Benchmark for LiO2 (Pnnm)

Volume. Calculations give 7.885 Å³/atom with LDA, 8.107 Å³/atom with HSEsol, 8.434 Å³/atom with PBEsol, 8.464 Å³/atom with HSE06 and 8.44 Å³/atom with r2SCAN. In the lab it is 9.61 Å³/atom (diffraction).